Simulation summary

AgRhS2 [P3m1] by DFT-PBEsol -> E − E(R-3m) 66.60 meV/atom, m_h* (harmonic average over directions) 0.917 m_0
PbGe2S2Se [Cmc21] by DFT (r2SCAN) -> calculated VBM–CBM gap 1.39 eV
LaTiBiO6 [P312] by DFT (r2SCAN) -> average volume per atom 14.3 Å³/atom
CuInAu2Sn2 [R3m] by DFT (r2SCAN) -> ΔH_f -0.09 eV per atom
TiRhAs [F-43m], +1% uniaxial strain along [111] by LAK -> average volume per atom 17.4 Å³/atom [observed: unstrained TiRhAs (Pnma): volume = 14.88 Å³/atom (diffraction)]
ordered InP0.8Sb0.2 [Cm], +3% uniaxial strain along [100] by DFT (r2SCAN) -> cell length a 14.56 angstrom, b lattice parameter 4.254 angstrom, c-axis lattice parameter 10.48 angstrom, volumetric mass density 4.885 g/cm3, avg. NN distance r_NN 2.598 angstrom, shortest bond length from P to its first coordination sphere 2.571 angstrom
HP-Bi2O3 [P31c], +1.6% biaxial strain in the (0001) plane, other dimensions held by DFT (r2SCAN) -> energy difference ΔE with respect to the unstrained lattice 2.781 meV/atom, mean in-plane stress σ_∥ (positive = tensile) 1.666 GPa
K2LiScI2Br4 [I4/m], -0.75% biaxial strain in the (110) plane by DFT (r2SCAN) -> c-axis lattice parameter 11.81 angstrom, volumetric mass density 3.663 g/cm3, avg. NN distance r_NN 2.876 angstrom, shortest bond length from Li to its first coordination sphere 2.705 angstrom, maximum distance from Li to its first-shell neighbors 2.990 angstrom, perpendicular strain ε_⊥ along the (110) normal 0.653 %